[PBE+D3] wurtzite aluminum nitride: calculated bandgap = 4.14 eV [measured: band gap 6.2 eV (wurtzite, 300 K, direct)]
[DFT (PBE)] antimony telluride (space group R-3m): calculated bandgap = 0.00 eV [measured: band gap 0.3 eV (rhombohedral)]
[HSEsol] AlGaPBr, sheet: calculated bandgap = 0.95 eV
[DFT-LDA] NiCu (space group P-6m2), (11-20) facet, slab thickness = 6.2 Å: calculated bandgap = 0.00 eV
[r2SCAN meta-GGA] Al5GaAs4Sb2 (space group Cm): calculated bandgap = 1.37 eV
[PBE0@PBE] alpha-quartz germanium dioxide, (0001) facet, slab thickness = 7.6 Å: calculated bandgap = 5.19 eV [measured: bulk GeO2 (hexagonal, quartz type, P3121): band gap 6.6 eV]
[r2SCAN meta-GGA] Hf2CN (space group R-3m), (11-20) facet, slab thickness = 4.8 Å: calculated bandgap = 0.00 eV
[PBE+D3(BJ)] SnSiO4 (space group Pmn21): calculated bandgap = 1.83 eV
[DFT (PBE)] Cs3HBr2 (space group P-6m2), (11-20) facet, slab thickness = 9.8 Å: calculated bandgap = 2.53 eV
[PBE0@PBE] niobium pentoxide (space group P2/m): calculated bandgap = 4.10 eV [measured: band gap 3.1 eV (monoclinic, powder, diffuse reflectance spectroscopy)]
[GW (G₀W₀@PBE)] Li3NbS4 (space group P-43m): calculated bandgap = 5.07 eV
[PBE+D3] fcc gold, (111) facet, slab thickness = 4.7 Å: calculated bandgap = 0.00 eV [measured: bulk Au (Fm-3m): band gap 0 eV (a metal, no gap)]
[WC] 2H-zinc selenide: calculated bandgap = 1.26 eV [measured: band gap 2.8 eV (wurtzite, 0 K, direct)]
[rev-vdW-DF2] ordered CrCl1.5Br1.5 (space group R3), free-standing 2D crystal, thickness 1 layer: calculated bandgap = 1.60 eV
[HSE06@PBE] In2AlAsSb2 (space group Imm2), (010) surface, 13.2 Å film: calculated bandgap = 0.96 eV
[DFT (PBE)] platinum diantimonide (space group P-3m1), (10-10) facet, slab thickness = 3.5 Å: calculated bandgap = 0.00 eV [measured: bulk PtSb2 (Pa-3): band gap 0.11 eV (10 K)]
[HSE06@PBE] H16AsP3F4 (space group Cm): calculated bandgap = 6.15 eV
[HSE03] O1-nickel dioxide (space group P-3m1): calculated bandgap = 2.13 eV
[HSE06@PBE] BaCdSbF (space group P4/nmm), (100) facet, slab thickness = 9.3 Å: calculated bandgap = 1.31 eV
[PBE0@PBE] MgSn2O3 (space group P21/m), (010) facet, slab thickness = 8.0 Å: calculated bandgap = 2.66 eV
[HSE06@PBE] sinoite (disilicon dinitride oxide): calculated bandgap = 6.50 eV
[AM05] ω-Zr (space group P6/mmm), (0001) surface, 14.5 Å film: calculated bandgap = 0.00 eV [measured: bulk Zr (ω, P6/mmm): band gap 0 eV (a metal, no gap)]
[DFT (PBE)] ordered Sn0.5Ge0.5 (space group P63/mmc), (11-20) facet, slab thickness = 6.2 Å: calculated bandgap = 0.00 eV
[DFT-LDA] GaAlO3 (space group R3m), free-standing 2D crystal, thickness of 2 layers: calculated bandgap = 0.00 eV [measured: GaAlO3 (alloy, R-3c): band gap 6.45 eV (film, XPS energy-loss onset)]